{"formula": "half-Heusler ZrNiGe", "xc": "evGW0@r2SCAN", "calculated energy gap [eV]": 1.30}
{"formula": "tetragonal Mn2FeGe", "sg": "P4/mmm, tetragonal", "xc": "LDA", "calculated energy gap [eV]": 0.00}
{"formula": "tetragonal MgHgSe2", "sg": "I-42d, tetragonal", "case": "-1% uniaxial strain along [001]", "xc": "HSE", "calculated energy gap [eV]": 1.62}
{"formula": "hexagonal La2O3", "sg": "P-3m1", "case": "+1% uniaxial strain along [1-100]", "observed": "unstrained La2O3 (P-3m1): band gap = 5.4 eV (single crystal, optical absorption edge)", "xc": "r²SCAN", "calculated energy gap [eV]": 4.20}
{"formula": "tetragonal Ti2WB2", "sg": "P4/mbm, tetragonal", "xc": "HSE", "calculated energy gap [eV]": 0.00}
{"formula": "tetragonal Be2SSe", "sg": "I-42d, tetragonal", "case": "at 5 GPa", "xc": "DD-r2SCANH", "calculated energy gap [eV]": 4.11}
{"formula": "monoclinic ZrTiS3Se", "sg": "Cm, monoclinic", "xc": "r²SCAN", "calculated energy gap [eV]": 0.25}
{"formula": "W3TaSi8", "sg": "P4/mmm", "xc": "WC", "calculated energy gap [eV]": 0.00}